Crystal & Symmetry & System & Functional & Remark & Result & experiment \\
\hline
K$_{5}$AgS$_{3}$ & #189 & under biaxial strain of +3% in the (0001) plane, other dimensions fixed & PBEsol & - & frequency of the lowest Γ-point optical mode (negative values denote imaginary frequencies) 48.67 cm-1 & - \\
AlBP$_{2}$ & #164 & under 8 GPa pressure & PBE+D3(BJ) & - & average DOS within approximately ±0.2 eV of the Fermi level 0.279 states/eV per atom & - \\
CoCu & #156 & - & PBE & - & lattice parameter a 2.510 Å; length of lattice vector c 12.56 Å; theoretical density 8.901 g cm⁻³; mean nearest-neighbor separation 2.481 Å; shortest bond length from Co to its first coordination sphere 2.421 Å; longest center-to-vertex distance in the Co coordination polyhedron 2.581 Å & - \\
TaWMo2As4 & Pmm2 & on the lattice of TaWMo2P4 & PBE & - & average DOS within approximately ±0.4 eV of the Fermi level 0.445 states/eV per atom & - \\
GeInSbSe$_{4}$ & #119 & - & rev-vdW-DF2 & doubtful & average DOS within approximately ±0.2 eV of the Fermi level 0.172 states/eV per atom & - \\
Bi$_{4}$SSe$_{3}$I$_{4}$ & #6 & - & LDA & doubtful: it includes the strain energy of another functional's geometry & formation energy -0.6 eV/atom & - \\
InGaAl2S6 & R3 & - & HSE06@PBE & - & computed smallest valence-to-conduction band gap at the same k-point 2.780 eV & - \\
GeSc4SnTe8 & C222 & biaxial ε_∥ = +2%, (001) plane & PET-OMAD-S (machine-learned potential) & - & E(ε) − E(0) 6.152 meV atom⁻¹; mean in-plane stress σ$_{∥}$ (positive = tensile) 1.626 GPa & - \\
CuGaO2 & R-3m & on the lattice of CuInO2 & PBEsol & - & average DOS within approximately ±0.2 eV of the Fermi level 0.275 states/eV per atom; Fermi velocity averaged over the Fermi surface 1.196 10⁵ m/s & - \\
PbBi$_{2}$SnO$_{6}$ & #146 & - & SevenNet-l3i5 (machine-learned potential) & - & formation energy -1.3 eV/atom & - \\
HfTi2VO8 & Pmmm & +1.8% shear strain between [010] and [001] & PBE & - & maximum atom-resolved spin moment 0.829 Bohr magnetons; E(ε) − E(0) 0.492 meV atom⁻¹; shear stress 0.795 GPa & - \\
H$_{4}$NF-I & - & - & PBEsol & - & cell volume per atom 10 Å³/atom & volume 10.17 Å³/atom (diffraction) \\